Calculated properties

| Compound | Space group | System | Method | Remark | Result | observed |
|---|---|---|---|---|---|---|
| V2OF4 | P-1 | - | r²SCAN+D3(BJ)-ATM | - | largest local spin magnetic moment μ_spin 1.613 μB | - |
| Y3Te2S2 | C2/m | (001) surface, 21.5 Å film | r2SCAN | - | specific surface energy 0.40 J m⁻² | - |
| trigonal Hf5TaC4N2 | No. 164 | - | r2SCAN | - | a 3.238 Å; cell parameter along the c axis 15.81 Å | - |
| rhombohedral Hf2Te3(10-10) surface | No. 148 | 7.9 Å film | r2SCAN | - | average nearest-neighbour interatomic distance 2.749 Å; geometric slab thickness excluding atomic radii 7.175 Å; smallest interatomic separation 2.673 Å | - |
| FeGe2 | I4/mcm | Ta substituting for Ge, 1 in 16 | HSE06 | - | density of states within about 0.4 eV of the Fermi energy 0.273 states/eV per atom; spin polarisation near the Fermi level 11.92 %; total magnetization of the cell 15.5 μB; largest local spin magnetic moment μ_spin 2.571 μB | - |
| OsHCl6 | C2/m | Ir substituting for Os, 1 in 4 | SCAN+rVV10 | - | total magnetization of the cell 0.999 μB; largest local spin magnetic moment μ_spin 1.887 μB | - |
| monoclinic Au2Ag8In(001) surface | No. 12 | 18.7 Å film | r2SCAN | - | density of states within about 0.2 eV of the Fermi energy 0.264 states/eV per atom | - |
| hexagonal La3TiBi5 | No. 193 | - | PBEsol | - | cell volume per atom 28.7 Å^3/atom | volume 29.26 Å³/atom (293 K, diffraction) |
| tetragonal LaVO4 | I41/amd | - | vdW-DF-cx | - | calculated largest E_g near the Fermi energy 3.075 eV; calculated electronic gap between occupied and empty levels 3.075 eV | LaVO4 (monoclinic monazite, P21/c): band gap 3.4 eV (powder, 300 K, diffuse reflectance) |
| HfCoAl2 | - | (001)-oriented film, about 13 Å thick (on the ordered crystal's own axes) | HISS | - | calculated E_g 0.00 eV | - |
| monoclinic Ti2VSe6 | No. 12 | - | r²SCAN+D3(BJ)-ATM | - | formation energy -1.13 eV atom⁻¹ | - |
| orthorhombic V6CrOsRu4 | No. 71 | - | PBEsol | - | B_0 279 GPa | - |
| hexagonal ScNb2B6(10-10) surface | No. 191 | 4.6 Å film | HSE06 | - | calculated E_g 0.00 eV | - |
| trigonal AgSbTe2 | No. 164 | neutral V_Ag (site 1 of 2), 36-atom cell, from the pure elements | TM | doubtful: it includes the strain energy of another functional's geometry | defect formation energy 0.44 eV | - |
| tetragonal CaRh2Ge2 | No. 139 | - | LDA | doubtful: it includes the strain energy of another functional's geometry | formation energy -0.84 eV atom⁻¹ | - |
| SrPt2Si | P6222 | (11-20) surface, 10.3 Å film | r2SCAN | - | density of states within about 0.2 eV of the Fermi energy 0.304 states/eV per atom | - |
| PuCl3 | P63/m | (0001) surface, 8.3 Å film | LDA+U+SOC | - | largest local spin magnetic moment μ_spin 4.643 μB; magnitude of the largest atomic orbital magnetic moment 3.819 μB | - |
| Zr3S5Te | P31m | sheet, 3 layers | HISS | - | ionization energy 6.81 eV | - |
| tetragonal Sc2GaSn3(101) surface | No. 141 | 8.2 Å film | r2SCAN | - | specific surface energy 1.04 J m⁻² | - |
| monoclinic Sr2IrCd2 | No. 12 | - | r2SCAN | - | formation energy -0.30 eV atom⁻¹ | - |
| monoclinic ordered In0.125Ga0.375Al0.5As | No. 5 | - | HSE06 | - | a 11.45 Å; length of lattice vector b 11.46 Å; cell parameter along the c axis 8.102 Å; mass density 4.548 g/cm^3; average nearest-neighbour interatomic distance 2.467 Å; conventional unit-cell parameter β 134.9 ° | - |
| CsCl-type PdIn | - | vanadium at the indium position, 1 in 16 | r2SCAN | doubtful | total magnetization of the cell 2.989 μB | - |
| langasite-type Ba3Ga3Si2NbO14 | - | La_Ba, 1 in 6 | r2SCAN | - | a 8.462 Å; cell parameter along the c axis 5.232 Å; average of the 8 shortest interatomic distances from the doping site 2.600 Å; volume change per atom -1.490 % | - |
| YScO3 | R3 | neutral O vacancy (site 1 of 2), 30-atom cell | HSE06 | - | calculated largest E_g near the Fermi energy 3.531 eV; calculated electronic gap between occupied and empty levels 1.647 eV | YScO3 (amorphous): band gap 6.0 eV (film) |